Simulation summary

Q: What does r2SCAN+D3(BJ) give for Ba2MgCl6 (space group P-62m, #189)?
A: The volume is 25.1 Å³ per atom.

Q: What does r2SCAN give for Sn4PbS2Se3 (space group Imm2, #44) (under 3 GPa)?
A: The volume is 25.3 Å³ per atom.

Q: What does MACE-MPA-0 (machine-learned potential) give for Zn2Hf2SO5 (space group P1, #1)?
A: The volume is 13.1 Å³ per atom.

Task: estimate the r2SCAN+D4 result for La2AlCd (space group P4/mmm, #123).
Answer: volume 28.6 Å³ per atom

Task: estimate the rVV10 result for ZrGaAl2 (space group I4/mmm, #139) (under 20 GPa).
Answer: volume 15.4 Å³ per atom

Task: estimate the HSE06 result for TaHfInC (space group P-6m2, #187).
Answer: volume 16.3 Å³ per atom

Q: What does rMS-RPBEl give for Y3Cu (space group P4/mmm)?
A: The volume is 27.5 Å³ per atom.

Task: estimate the PET-OMAD-S (machine-learned potential) result for MgCdSi2P4 (space group I-4, #82).
Answer: volume 20.8 Å³ per atom

Task: estimate the r2SCAN result for W6AlGe (space group Pm-3, #200).
Answer: volume 15.3 Å³ per atom

Task: estimate the EAM (force field) result for TiMg2 (space group P6/mmm, #191).
Answer: volume 20.3 Å³ per atom

Task: estimate the PET-OMat-S (machine-learned potential) result for TiPdS2 (space group R-3m, #166).
Answer: volume 18.3 Å³ per atom

Q: What does optB86b-vdW give for K2PdS2 (space group Immm, #71)?
A: The volume is 23.8 Å³ per atom.

Task: estimate the HSE06 result for BaGaH5 (space group F-43m, #216).
Answer: volume 12.2 Å³ per atom

Task: estimate the rev-vdW-DF2 result for Pd2Te (space group P63/mmc, #194).
Answer: volume 20.1 Å³ per atom

Q: What does PBEsol give for ZnS (space group P3m1, #156) ((0001) in-plane biaxial strain of +1.6%)?
A: The volume is 19.6 Å³ per atom.
When unstrained ZnS (P63mc) is measured, the volume is 19.81 Å³/atom (diffraction).

Q: What does HSE06 give for Pb3S2Se (space group C2/c, #15) ((001) in-plane biaxial strain of -1.6%)?
A: The volume is 27.1 Å³ per atom.

Task: estimate the r2SCAN+D3(BJ) result for InSiTe3 (space group P-31m) (-2.4% uniaxial strain along [1-100]).
Answer: volume 30.9 Å³ per atom

Q: What does HSE06 give for Sr2ZnAl6 (space group C2/m, #12)?
A: The volume is 21.8 Å³ per atom.

Q: What does PET-OMAD-S (machine-learned potential) give for Pb4CdTe5 (space group R-3m, #166)?
A: The volume is 32.0 Å³ per atom.

Task: estimate the r2SCAN result for CrSi (space group P213, #198).
Answer: volume 11.8 Å³ per atom
When CrSi (P213) is measured, the volume is 12.33 Å³/atom (diffraction).

Q: What does MACE-MPA-0 (machine-learned potential) give for CdSnTe2 (space group R-3m, #166)?
A: The volume is 30.7 Å³ per atom.

Q: What does BEEF-vdW give for rock-salt TiN (space group Fm-3m)?
A: The volume is 9.6 Å³ per atom.
As measured, it has a volume of 9.51 Å³/atom (diffraction).

Q: What does r2SCAN give for PtNiCu2 (space group I4/mmm, #139)?
A: The volume is 12.2 Å³ per atom.

Q: What does GFN1-xTB (tight binding) give for RePd8 (space group I4/mmm, #139)?
A: The volume is 15.9 Å³ per atom.

Q: What does PBEsol give for NbRu3B (space group Pm-3m, #221)?
A: The volume is 13.1 Å³ per atom.

Task: estimate the LDA result for Ag2Zn2AlGaTe6 (space group P1).
Answer: volume 28.7 Å³ per atom

Task: estimate the MS-B86bl result for Ti2P (space group P-62m, #189).
Answer: volume 14.8 Å³ per atom

Q: What does PBEsol give for CdAl4As4S (space group R3m, #160) ((10-10) in-plane biaxial strain of -1%)?
A: The volume is 22.8 Å³ per atom.

Q: What does LDA give for AlSnTe3 (space group P-31m, #162)?
A: The volume is 30.5 Å³ per atom.

Task: estimate the TM result for KMg4SbBi2 (space group P4/mmm, #123) (+1.6% uniaxial deformation along [001]).
Answer: volume 30.5 Å³ per atom

Task: estimate the HSE06 result for Ti2GeC (space group R-3m, #166).
Answer: volume 13.2 Å³ per atom

Q: What does SevenNet-0 (machine-learned potential) give for ordered Cd0.25Mg0.75S (space group Pmm2, #25)?
A: The volume is 23.8 Å³ per atom.